First-principles data

CuFeBr2I2 (C2) by HISS => magnetic moment 0.00 μB/atom
Hf2Co3Ni4 (C2/m), (010) in-plane biaxial strain of -2.4% by OFR2 => magnetic moment 0.38 μB/atom
GdKSe2 (R-3m) by HSE06 hybrid DFT => magnetic moment 1.75 μB/atom
Ag2MoBr6 (R-3) by BEEF-vdW => magnetic moment 0.22 μB/atom
Ba2WCuO6 (I4/mmm), +2% equibiaxial strain in (001), other strain components zero by HSE06 hybrid DFT => magnetic moment 0.10 μB/atom
MnFe3Co3Ni (P4mm) by DFT (PBEsol) => magnetic moment 2.17 μB/atom
GdTaO4 (I41/a) by r2SCAN meta-GGA => magnetic moment 1.17 μB/atom [experiment: GdTaO4 (C2/c): saturation moment per atom = 1.147 μB (powder, saturating magnetisation at 2 K and 9 T)]
FePd4Mn4 (C2/m) by HSE06 hybrid DFT (remark: not the ground state) => magnetic moment 2.38 μB/atom
Fe3Pt (P2/m) by AM05 => magnetic moment 2.11 μB/atom [experiment: Fe3Pt (Cu3Au (L1_2) type, ordered, Pm-3m): saturation moment per atom = 2.2 μB (extrapolated to 0 K, magnetization)]
PdCr2Te4 (C2/m), on the lattice of PdTi2Te4 by r2SCAN meta-GGA => magnetic moment 0.86 μB/atom
CrInTe4 (P2/m), uniaxial strain ε = -4.5% along [010] by DFT (PBEsol) => magnetic moment 0.00 μB/atom
Pb2FeTaO6 (Pmm2), uniaxial strain ε = +1% along [001] by HSE06 hybrid DFT (remark: not the ground state) => magnetic moment 0.50 μB/atom
AgNi2VS4 (P-42m) by DFT-LDA (remark: doubtful: the smearing may have much effect on the result) => magnetic moment 0.00 μB/atom
Co3Ni4 (I4/mmm), at p = 4 GPa by r2SCAN meta-GGA => magnetic moment 1.16 μB/atom
Ti3PtAu2 (P4/mmm) by r2SCAN meta-GGA => magnetic moment 0.48 μB/atom
Fe2Co3Al (C2/m) by r2SCAN meta-GGA => magnetic moment 1.72 μB/atom
Ba4IrO6 (R-3c) by r2SCAN meta-GGA => magnetic moment 0.09 μB/atom
FePtNi14 (Amm2), -2.25% equibiaxial strain in (100), other strain components zero by HISS => magnetic moment 0.93 μB/atom
Fe2PtAl3 (P4/mmm), uniaxial strain ε = +2% along [100] by r²SCAN+rVV10 => magnetic moment 0.10 μB/atom
Ca2RuZnO6 (I4/m) by HSE06 hybrid DFT => magnetic moment 0.20 μB/atom
Fe3Si (Fm-3m), +2.4% uniaxial strain along [001], other dimensions held by DFT-LDA => magnetic moment 1.11 μB/atom [experiment: unstrained Fe3Si (DO3, Fm-3m): saturation moment per atom = 1.2 μB (extrapolated to 0 K)]
CoTiF6 (Fm-3m), on the lattice of MnTiF6 by HSE06 hybrid DFT => magnetic moment 0.38 μB/atom
U3ReO12 (Im-3m), +2.25% biaxial strain in the (110) plane, other dimensions held by HSE06 hybrid DFT => magnetic moment 0.06 μB/atom
Hf2TiO5 (Cmc21), at 6 GPa by r²SCAN+D3(BJ) => magnetic moment 0.25 μB/atom
EuZnBi (P63/mmc) by PBEsol+SOC => magnetic moment 2.37 μB/atom
antiperovskite FeCo3N, uniaxial strain ε = +2.4% along [110] by HSE06 hybrid DFT => magnetic moment 1.60 μB/atom
Co4Pd4PtRu4 (I4/m) by DFT (PBEsol) => magnetic moment 0.53 μB/atom
Co2Ni2Cu3 (Imm2), uniaxial strain ε = -1% along [001] by HSE06 hybrid DFT => magnetic moment 0.79 μB/atom
Ir2Co3Ag (P3m1) by WC => magnetic moment 0.92 μB/atom
V4O9 (Pnma), uniaxial strain ε = +0.5% along [010] by HISS => magnetic moment 0.15 μB/atom
Rb2TlTb3S6 (C2/m), at 1 GPa by r2SCAN meta-GGA => magnetic moment 1.50 μB/atom
Mg4CoPd2Ag (R-3m) by WC (remark: not the ground state) => magnetic moment 0.10 μB/atom